Simulation summary

tetragonal HfO2 in P4_2/nmc, at 4 GPa; r²SCAN (remark: without LO-TO splitting); highest optical phonon frequency at Γ 687 cm-1 [experiment: HfO2 (P21/c) at ambient pressure: highest zone-centre phonon 773 cm⁻¹ (Raman scattering)]
cubic Ni4MoTi in F-43m; PET-OMat-S (machine-learned potential); speed of sound (longitudinal, polycrystalline) 6.141 km s⁻¹; aggregate shear-wave velocity V_S 3.292 km s⁻¹; θ_D from the mean sound velocity 473.2 K
monoclinic AlCu3Ni2 in Pm; GGA-PBE; a 4.364 Å; cell length b 2.626 Å; c 12.60 Å; crystallographic density D_x 7.703 g/cm3; ⟨d_NN⟩ 2.506 Å; angle β between the conventional lattice vectors a and c 90.34 °
rhombohedral SnHg2NiLi4 in R3m; PET-OMat-S (machine-learned potential); lowest zone-center optical phonon frequency (negative if imaginary) 44.96 cm-1
hexagonal LaH2F in P6/mmm, -2% uniaxial strain along [11-20]; GGA-PBEsol; avg. transverse strain ε_T 0.339 %
hexagonal InAgAu in P6_3/mmc; SevenNet-0 (machine-learned potential); volume 19.6 Å3/atom
Hf5Ge3 in P63/mcm; r²SCAN; ΔH_f -0.73 eV/atom
trigonal MoTaS2Se2 in P3m1, at 6 GPa; PBE+D3(BJ); volume 17.7 Å3/atom
hexagonal YScO3 in P6_3/mmc, at 3 GPa; GGA-PBE; calculated VBM–CBM gap 3.36 eV [experiment: YScO3 (phase not stated): band gap 5.8 eV (film, co-sputtered on Ge)]
orthorhombic Zn4Ag2AuPt in Pmmm; r²SCAN; calculated VBM–CBM gap 0.00 eV
cubic Mg4TeO7 in F-43m; MACE-MPA-0 (machine-learned potential); K_0 105 GPa
Ti3V2Si3 in P63/mcm, +3% biaxial strain in the (10-10) plane; revTPSS; electronic density of states near the Fermi level (within about 0.4 eV) 0.694 states/eV per atom
rhombohedral Ge5Si2C3 in R3m; r²SCAN; electronic density of states near the Fermi level (within about 0.2 eV) 0.159 states/eV per atom
orthorhombic Sn2NiCu2Ag3 in Amm2, -2.25% biaxial strain in the (010) plane, other dimensions held; DFT-LDA; electronic density of states near the Fermi level (within about 0.2 eV) 0.395 states/eV per atom
GeSb2Se4, atomically thin sheet, +0.8% biaxial strain in its plane; vdW-DF-cx (remark: doubtful: the gap is so narrow that the bands may be crossed or inverted); calculated E_g^dir 0.353 eV
tetragonal ZnCdS2 in P-4m2, -4.5% biaxial strain in the (001) plane; GGA-PBE; lowest zone-center optical phonon frequency (negative if imaginary) 62.88 cm-1; mean electronic dielectric constant ε_∞ 6.208; directionally averaged long-wavelength refractive index 2.492
tetragonal NiPt2Co in I-4m2; GGA-PBEsol; volume 12.9 Å3/atom
InGaAlAs3 in P3m1; SevenNet-0 (machine-learned potential); second-order elastic constant C44 17.86 GPa
cubic Ru2Gd in Fd-3m, +2.4% biaxial strain in the (001) plane; WC; electronic density of states near the Fermi level (within about 0.2 eV) 1.093 states/eV per atom; spin polarisation in the vicinity of the Fermi level 14.87 %; largest single-site spin moment (m_max) 6.971 μB
cubic LaH2; r²SCAN (remark: doubtful); lowest zone-center optical phonon frequency (negative if imaginary) 807.5 cm-1
rhombohedral Bi7Sb in R3m, -1% uniaxial strain along [0001]; GGA-PBE; a 9.136 Å; c 12.02 Å; crystallographic density D_x 9.085 g/cm3; ⟨d_NN⟩ 3.066 Å; smallest first-neighbour distance of bismuth 3.031 Å; longest Bi bond length in the first coordination shell 3.104 Å
hexagonal CuAl5Ru in P-6m2; r²SCAN; electronic density of states near the Fermi level (within about 0.4 eV) 0.406 states/eV per atom
Ti3Mo3SiGe2 in P-62m, on the lattice of Ti3Co3SiGe2; GGA-PBE; ⟨d_NN⟩ 2.437 Å; Mo-site bond length averaged over the 12 nearest neighbours 2.661 Å
tetragonal CaPd5Se in P4/mmm; GGA-PBEsol; second-order elastic constant C33 188.9 GPa; second-order elastic constant C44 45.96 GPa; Poisson's ratio (Hill) 0.348; speed of sound (longitudinal, polycrystalline) 4.508 km s⁻¹; aggregate shear-wave velocity V_S 2.177 km s⁻¹; θ_D from the mean sound velocity 285.7 K